## Hf2N2S (P-3m1, trigonal), at 4 GPa
PBEsol on HSE06 bands + SOC results
one-third of the trace of the electron mobility tensor at 300 K: 166.7 cm²/(V s)
basal-plane electron mobility at 300 K: 194.7 cm²/(V s)
c-axis electron mobility at 300 K: 110.6 cm²/(V s)
Tr(μ_h)/3 at T = 300 K: 185.6 cm²/(V s)
μ_h in the basal plane at 300 K: 163.0 cm²/(V s)
hole mobility along the c axis at 300 K: 230.8 cm²/(V s)

## ScAlSi (I41md)
DFT-PBEsol results
lowest zone-center optical phonon frequency (negative if imaginary): 69.16 1/cm

## AgCu2VSe4 (P-42m, tetragonal)
DFT-PBEsol results
enthalpy of formation: -0.41 eV per atom

## LiNbO3-type LiTaO3
DFT (r2SCAN) results
remark: without LO-TO splitting
highest phonon wavenumber at q = 0 (without LO–TO splitting): 917 1/cm

## InAl2NAs2 (Cm, monoclinic)
DFT (r2SCAN) results
atomic volume: 19.3 A^3/atom

## Cs2SCl4Br2 (I4/mmm, tetragonal)
PET-OMat-S+D3(BJ) (machine-learned potential) results
enthalpy of formation: -1.31 eV per atom

## BaCd2CuO4 (Amm2, orthorhombic)
DFT (r2SCAN) results
atomic volume: 17.0 A^3/atom

## SrNiGeZn2 (Cmcm, orthorhombic)
DFT (r2SCAN) results
remark: doubtful
mean density of states in a window of roughly ±0.2 eV centred on E_F: 0.419 states/eV per atom

## LaRhAl4Si2 (P4/mmm, tetragonal)
hybrid DFT (HSE06) results
theoretical band gap E_g: 0.00 eV

## SrLaIr4Ge4 (Cmmm, orthorhombic)
DFT (r2SCAN) results
atomic volume: 18.8 A^3/atom

## Ta3VWCr (Imm2, orthorhombic)
rVV10 results
remark: doubtful: it includes the strain energy of another functional's geometry
enthalpy of formation: 0.05 eV per atom

## bcc Rb
DFT-PBEsol results
atomic volume: 86.0 A^3/atom
measured: volume 88.23 Å³/atom (77 K, diffraction)

## YAuAgAl (F-43m, cubic)
optB86b-vdW results
atomic volume: 19.4 A^3/atom

## SrAl2S4 (I422, tetragonal)
PET-OMat-S (machine-learned potential) results
C44: 21.15 GPa
polycrystalline Poisson's ratio ν (Hill average): 0.253
polycrystalline P-wave velocity: 4.934 km s⁻¹
isotropic aggregate V_S: 2.838 km s⁻¹
Debye temperature (elastic): 325.1 K

## reidite (ZrSiO4) (I41/a)
DFT-PBEsol results
total (electronic + ionic) dielectric constant: 15.7
measured: ZrSiO4 (phase not stated): static permittivity 12.6 (at 1 MHz)

## In3Ga2AlSb6 (C222, orthorhombic)
GW (G₀W₀@r2SCAN) results
theoretical direct band gap: 0.630 eV